First-principles data

We ran PBEsol on rhombohedral Al2NP (R3m) and found that its B0 is 111 GPa.
We ran PET-OMAD-S+D3(BJ) (machine-learned potential) on Sr3CaSe4 (Cmmm) and found that its B0 is 50 GPa.
We ran MACE-MPA-0 (machine-learned potential) on monoclinic HfZrCoP (P21/m) and found that its B0 is 141 GPa.
When ScCrB4 (Pmmm) is calculated with MACE-MPA-0 (machine-learned potential), the B0 is 245 GPa.
When NaCl-type CsF is calculated with MACE-MPA-0+D3(BJ) (machine-learned potential), the B0 is 24 GPa. As measured, it has a bulk modulus of 23.89 GPa (NaCl structure, 298 K, from single-crystal elastic constants).
We ran PET-OMAD-S (machine-learned potential) on PdCd7 (Pmm2) and found that its B0 is 72 GPa.
We ran MACE-MPA-0+D3(BJ) (machine-learned potential) on LaLuSe3 (P21/m) (remark: doubtful: it relaxed to a cell whose proportions differ from the given one's by over 8%) and found that its B0 is 45 GPa.
When wurtzite BeTe (P63mc) is calculated with PBE (remark: doubtful), the B0 is 119 GPa. Experiment gives BeTe (zinc blende (B3), F-43m) a bulk modulus of 66.8 GPa (powder, 300 K).
When Sn2Ge5Si5 (P3m1) is calculated with PET-OMat-S (machine-learned potential), the B0 is 61 GPa.
When Sn2C3Si3 (P3m1) is calculated with PBE, the B0 is 110 GPa.
When cubic double perovskite Ba2YBiO6 is calculated with r2SCAN, the B0 is 128 GPa.
We ran PBEsol on tetragonal InPO4 (I41/amd) and found that its B0 is 150 GPa. In experiments on InPO4 (Cmcm), the bulk modulus is 97 GPa (powder, synchrotron XRD in a diamond anvil cell).
When Hf6ReGa2 (P-62m) is calculated with PET-OMat-S (machine-learned potential), the B0 is 114 GPa.
We ran SevenNet-l3i5 (machine-learned potential) on trigonal ordered W0.5Mo0.5N (P-3m1) and found that its B0 is 321 GPa.
We ran PBEsol on B2 YMg and found that its B0 is 44 GPa. In experiments on YMg (Pm-3m), the bulk modulus is 42 GPa (Voigt average from measured stiffnesses).
When cubic Zr3GeO8 (P-43m) is calculated with LAK, the B0 is 228 GPa.